Computed values

orthorhombic CdPb2S3(100) in Immm, No. 71, 8.0 Å film by r2SCAN -> electron affinity 3.2 eV
Rh2In2Sn in P-3m1, (10-10) surface, 3.8 Å film by r2SCAN (remark: doubtful) -> density of states within about 0.2 eV of the Fermi level 0.676 states/eV per atom
triclinic Cd2MgO6Sn3 in P1, No. 1, S_{O} (next to 2 Cd and 2 Sn), 1 in 12 by HSE06+D3(BJ) -> calculated widest gap near the Fermi level 2.560 eV, calculated gap between filled and empty levels 2.560 eV
P3Tc2, slab cut parallel to the (100) plane, about 10 Å thick, with As for the outermost P by HSE12 -> density of states within about 0.2 eV of the Fermi level 0.279 states/eV per atom
hexagonal BiPd2 in P-62m, No. 189 by PBEsol -> elastic constant C33 147.8 GPa, elastic constant C44 18.93 GPa, Poisson's ratio (Hill average) 0.418, longitudinal speed of sound in a polycrystal 3.514 km/s, transverse speed of sound in a polycrystal 1.320 km/s, elastic Debye temperature 169.4 K
MgCu2GeSe4 in I-42m, (100) surface, 14.3 Å film by HISS -> ionization energy 6.9 eV
zincblende zinc monoselenide in F-43m, No. 216, Ru_{Zn}, 1 in 16 by OFR2 -> calculated widest gap near the Fermi level 0.439 eV, calculated gap between filled and empty levels 0.000 eV; vs observed: undoped ZnSe (F-43m): band gap = 2.6 eV (0 K)
CaTi2O4-type magnesium aluminium oxide, As_{O} (next to 4 Al), 1 in 40 by HSE06 -> lattice constant a 2.821 Å, lattice constant b 9.329 Å, lattice constant c 9.430 Å, mean distance from the doped site to its 4 nearest neighbours 2.269 Å, change in volume per atom 4.396 %
Cu8Sb in I4/mmm, neutral B interstitial, 27-atom cell, Cu-rich by r2SCAN -> defect formation energy 1.6 eV
monoclinic ordered CaIrGa0.5Al0.5(001) in C2/c, No. 15, 6.2 Å film by r²SCAN+D3(BJ)+SOC (remark: doubtful: it includes the strain energy of another functional's geometry) -> surface energy 1.4 J/m2
tetragonal AlCuIrRu in P4mm, No. 99 by PBEsol+DMFT -> calculated band gap 0.0 eV
cubic Co2CuNb in Fm-3m, No. 225 by HSE06 -> density of states within about 0.4 eV of the Fermi level 0.229 states/eV per atom
HfWSi in Pnma, Ga substituting for W, 1 in 8 by HSE06 -> density of states within about 0.4 eV of the Fermi level 0.320 states/eV per atom
orthorhombic GeKRbZn in Amm2, No. 38, neutral K_{i}, 32-atom cell, from the pure elements by PET-OMat-S (machine-learned potential) -> defect formation energy 1.3 eV
tetragonal Al3CePd(100), 4.3 Å film by PET-OMat-S (machine-learned potential) -> surface energy 1.1 J/m2
orthorhombic FeAl (iron monoaluminide) in Imma, No. 74 by r²SCAN+rVV10 -> density of states within about 0.2 eV of the Fermi level 0.545 states/eV per atom, mean Fermi velocity 4.013 10⁵ m/s, spin polarisation near the Fermi level -51.39 %, largest spin moment on one atom 2.403 μB; vs observed: FeAl (Pm-3m): ordered moment = 0 μB (for Fe)